Ba4Nd4Zn3PtO15 (P63mc): theory against experiment

Volume: calculated: r²SCAN+rVV10 14.85 Å³/atom; r2SCAN meta-GGA 15.05 Å³/atom | expt.: 15.08 Å³/atom (diffraction)